Computed values

ordered Ga$_{0.5}$Sc$_{0.5}$N (P3m1)
functional: GGA-PBEsol
remark: without LO-TO splitting
top optical phonon: 675 cm⁻¹

cuprite copper(I) oxide, +0.5% uniaxial strain along [001]
functional: PBE+D3(BJ)
remark: without LO-TO splitting
top optical phonon: 641 cm⁻¹
experiment: unstrained Cu2O (cuprite, Pn-3m): highest zone-centre phonon 605 cm⁻¹ (single crystal, infrared reflectance with Kramers-Kronig transformation)

ordered Cd$_{0.5}$Zn$_{0.5}$S (P3m1)
functional: PET-OMAD-S (machine-learned potential)
remark: without LO-TO splitting
top optical phonon: 322 cm⁻¹

galena (PbS) (Fm-3m), at 2 GPa
functional: PET-OMAD-S (machine-learned potential)
remark: without LO-TO splitting
top optical phonon: 95 cm⁻¹
experiment: PbS (Fm-3m) at ambient pressure: highest zone-centre phonon 65.04 cm⁻¹ (300 K, zone-centre TO phonon)

calcite (calcium carbonate), +0.8% biaxial strain in the (0001) plane
functional: GGA-PBEsol
remark: without LO-TO splitting
top optical phonon: 1427 cm⁻¹
experiment: CaCO3 (calcite, R-3c): highest zone-centre phonon 1440 cm⁻¹ (powder, film, micro-Raman)

La$_{2}$O$_{2}$Te (lanthanum oxytelluride) (I4/mmm), +1.5% biaxial strain in the (001) plane
functional: GGA-PBEsol
remark: without LO-TO splitting
top optical phonon: 401 cm⁻¹

Al$_{2}$CuPt (P$\bar{6}$m2)
functional: PET-OMAD-S (machine-learned potential)
remark: without LO-TO splitting
top optical phonon: 343 cm⁻¹

Mg$_{2}$Sb (Fm$\bar{3}$m)
functional: GGA-PBEsol
remark: without LO-TO splitting
top optical phonon: 187 cm⁻¹

L11 PtCu (R-3m), +3% biaxial strain in the (0001) plane
functional: PET-MAD-S 1.6 (machine-learned potential)
remark: without LO-TO splitting
top optical phonon: 250 cm⁻¹

SrRh2P2 (I4/mmm)
functional: PET-OMAD-S (machine-learned potential)
remark: without LO-TO splitting
top optical phonon: 364 cm⁻¹

Al$_{2}$CuTi (R3m)
functional: PET-OMAD-S (machine-learned potential)
remark: without LO-TO splitting
top optical phonon: 324 cm⁻¹

K4ZnAs2 (R-3m), +2% biaxial strain in the (0001) plane
functional: GGA-PBEsol
remark: without LO-TO splitting
top optical phonon: 323 cm⁻¹

AlGa$_{2}$N$_{3}$ (I$\bar{4}$m2)
functional: PET-OMAD-S (machine-learned potential)
remark: without LO-TO splitting
top optical phonon: 724 cm⁻¹

β′-AgMg, at 10 GPa
functional: PET-OMAD-S (machine-learned potential)
remark: without LO-TO splitting
top optical phonon: 260 cm⁻¹

Li2O (Fm-3m), +1.5% shear strain between [001] and [110]
functional: rigid-ion Morse (force field)
remark: without LO-TO splitting
top optical phonon: 573 cm⁻¹
experiment: unstrained Li2O (antifluorite, Fm-3m): highest zone-centre phonon 520 cm⁻¹ (powder, Raman spectroscopy)

ordered InP$_{0.5}$Sb$_{0.5}$ (P$\bar{4}$m2)
functional: DFT-LDA
remark: without LO-TO splitting
top optical phonon: 288 cm⁻¹